Simulation summary

## tetragonal AtO4Sc3 in P4/mmm
DFT-r2SCAN results
hole mass (harmonic mean over directions): 0.402 m_e
median energy of the optical transitions: 6.570 eV

## hexagonal CoGeNi3Si in P-6m2
DFT (LDA) results
volume: 10.7 Å³ per atom

## monoclinic Ni3Si2Ta in C2/m
PET-OMat-S (machine-learned potential) results
volume: 12.6 Å³ per atom

## RbErS2 in R-3m, +1% uniaxial strain along [1-100]
SevenNet-0 (machine-learned potential) results
volume: 27.4 Å³ per atom
experiment: unstrained RbErS2 (R-3m): volume 26.67 Å³/atom (293 K, diffraction)

## tetragonal Mo2RuTaW2 in I4/mmm
HSEsol results
density of states within about 0.4 eV of the Fermi level: 0.718 states/eV per atom

## trigonal Pb2S5Se3W2 in P3m1
r²SCAN+rVV10 results
formation energy: -0.18 eV per atom

## rhombohedral AsK5LiSb in R3m
DFT-HSE06 results
formation energy: -0.45 eV per atom

## tetragonal N2TaTi2V in P4mm, -1.5% equibiaxial strain in (100)
PET-OMat-S (machine-learned potential) results
volume: 11.9 Å³ per atom

## monoclinic C12H8AgN5O3 in C2, pressurized to 1.5 GPa
rVV10 results
hole mass (harmonic mean over directions): 3.642 m_e

## orthorhombic Co2Ir2Mn3Pt in Fmm2
DFT-HSE06 results
remark: not the ground state; doubtful: it includes the strain energy of another functional's geometry
formation energy: -0.12 eV per atom

## Ta3Co7MoAl in P3m1
PET-OMat-S (machine-learned potential) results
remark: without LO-TO splitting
highest zone-center phonon: 366 cm⁻¹

## monoclinic Ag3Pd8 in C2/m
SevenNet-0 (machine-learned potential) results
formation energy: -0.01 eV per atom

## rhombohedral Al2Co3 in R-3m
MACE-MPA-0 (machine-learned potential) results
formation energy: -0.24 eV per atom

## triclinic CF5NS2 in P-1, pressurized to 1.5 GPa
HSE06+D3 results
theoretical smallest direct gap: 4.738 eV

## orthorhombic Co3Ni3RuTi in Amm2
PBEsol+SOC results
density of states within about 0.2 eV of the Fermi level: 1.326 states/eV per atom
largest spin moment on one atom: 1.499 μB
largest orbital moment on one atom, in size: 0.092 μB

## trigonal TeTl2 in P-3m1, +3% equibiaxial strain in (0001)
MACE-MPA-0 (machine-learned potential) results
energy relative to the unstrained cell: 3.807 meV/atom
mean in-plane stress, positive in tension: 0.532 GPa

## orthorhombic AlCo4Mn3 in Cmmm, Cmmm chemical order, 42% hetero-pairs
PBEsol+DMFT results
largest lasting moment of a d shell in the paramagnet: 3.245 μB
largest instantaneous moment of a d shell: 3.469 μB

## Pb4Se3Te in R3m
DFT-PBEsol results
electron effective mass: 0.34 electron masses

## cubic Br6Cs2KY in Fm-3m, +3.6% equibiaxial strain in (001)
DFT-PBEsol results
volume: 42.0 Å³ per atom

## monoclinic Nb2O10TaV in Cm, pressurized to 8 GPa
DFT-r2SCAN results
volume: 12.0 Å³ per atom

## monoclinic PtS6Sn2 in C2/m, -1.5% equibiaxial strain in (001)
HSE06+D3 results
theoretical smallest direct gap: 2.473 eV
energy relative to the unstrained cell: 2.977 meV/atom
mean in-plane stress, positive in tension: -1.353 GPa

## tetragonal HfNb4Ta3 in I4/mmm
PET-OMat-S (machine-learned potential) results
bulk modulus: 158 GPa

## tetragonal AsNpSe in P4/nmm
PBEsol+SOC results
magnetic moment: 1.06 μB per atom

## trigonal Ge4Ni in P3_121
DFT-HSE06 results
volume: 16.5 Å³ per atom